DFT results

| Crystal | Space group | Case | Theory | Result | measured |
|---|---|---|---|---|---|
| carborundum | P6̄m2 | - | GFN1-xTB (tight binding) | volume 9.8 Å³/atom | SiC (R3m): volume 10.35 Å³/atom (diffraction) |
| Ge2 Se1 Sn4 Te5 | P3m1 | (0001) plane strained biaxially by +3% | GGA-PBE | hole mass (harmonic mean over directions) 0.130 m_e; energy relative to the unstrained cell 10.97 meV/atom; mean in-plane stress, positive in tension 1.918 GPa | - |